DFT results

Calculations on a neutral Se-on-Sn antisite in Sc4SnC2Se (space group P-6m2) (32-atom cell) with HISS yield an electronic density of states near the Fermi level (within about 0.4 eV) of 0.130 states/eV per atom. Calculations on a neutral zirconium antisite on the scandium site in tetragonal ScZrSi (space group P4/nmm, No. 129) (24-atom simulation cell) with vdW-DF3-opt2 yield an electronic density of states near the Fermi level (within about 0.4 eV) of 0.831 states/eV per atom. With r2SCAN, we obtain for neutral hydrogen at an interstitial site in tetragonal MoIr2Co (space group I4/mmm, No. 139) (32-atom simulation cell) an electronic density of states near the Fermi level (within about 0.4 eV) of 0.618 states/eV per atom, a spin polarisation near the Fermi level of -16.15 %, a cell spin magnetic moment of 14.66 Bohr magnetons and a maximum local spin moment of 1.779 Bohr magnetons. Calculations on a neutral palladium antisite on the silver site in cubic SrPdAg4 (space group F-43m, No. 216) (24-atom simulation cell) with HSE06 yield an electronic density of states near the Fermi level (within about 0.4 eV) of 0.240 states/eV per atom. Calculations on monoclinic Zr2PdGe2 (space group C2/m, No. 12) with HSE03 yield an electronic density of states near the Fermi level (within about 0.4 eV) of 0.403 states/eV per atom. Calculations on L12 Ni3Fe (space group Pm-3m, No. 221) with BEEF-vdW yield an electronic density of states near the Fermi level (within about 0.4 eV) of 0.878 states/eV per atom, a spin polarisation near the Fermi level of -63.73 % and a maximum local spin moment of 2.881 Bohr magnetons. In experiments on Ni3Fe (Pm-3m), the ordered moment is 2.75 μB (for Fe, neutron diffraction). Calculations on monoclinic WNbVCrC3 (space group Pm, No. 6) with HSEsol yield an electronic density of states near the Fermi level (within about 0.4 eV) of 0.437 states/eV per atom. Calculations on TiV3In2C2 (space group P3m1) with mBEEF yield an electronic density of states near the Fermi level (within about 0.4 eV) of 0.603 states/eV per atom. Calculations on cadmium replacing magnesium (next to 12 Mg) in cubic Mg7Au (space group Fm-3m, No. 225) (site fraction 1/56) with vdW-DF-cx (remark: doubtful) yield an electronic density of states near the Fermi level (within about 0.4 eV) of 0.481 states/eV per atom. Calculations on iron replacing tungsten in tetragonal W2B (space group I4/mcm, No. 140) (6.25% Fe doping) with HISS yield an electronic density of states near the Fermi level (within about 0.4 eV) of 0.336 states/eV per atom, a spin polarisation near the Fermi level of -0.51 %, a cell spin magnetic moment of 2.55 Bohr magnetons and a maximum local spin moment of 3.100 Bohr magnetons. Calculations on a neutral arsenic antisite on the palladium site (11-fold site) in tetragonal ZrPd5As (space group P4/mmm, No. 123) (28-atom simulation cell) with r2SCAN yield an electronic density of states near the Fermi level (within about 0.4 eV) of 0.429 states/eV per atom. With rev-vdW-DF2, we obtain for palladium replacing tin in A15 Nb3Sn (site fraction 1/8) an electronic density of states near the Fermi level (within about 0.4 eV) of 1.124 states/eV per atom. With MS-PBEl, we obtain for Nb2V3Ru3 (space group Cmmm) an electronic density of states near the Fermi level (within about 0.4 eV) of 0.907 states/eV per atom. With r2SCAN+D3(BJ)-ATM+SOC, we obtain for Y substituting for Mo in A15 Mo3Sn (space group Pm-3n) (1 in 24) an electronic density of states near the Fermi level (within about 0.4 eV) of 0.538 states/eV per atom. With PBEsol, we obtain for a neutral native selenium interstitial in tetragonal ScGeSe (space group P4/nmm, No. 129) (24-atom simulation cell) an electronic density of states near the Fermi level (within about 0.4 eV) of 0.246 states/eV per atom. With SG4, we obtain for Pd substituting for Ag in Nb2MoRu4Ag (space group P4/mmm) (1 in 4) an electronic density of states near the Fermi level (within about 0.4 eV) of 0.939 states/eV per atom.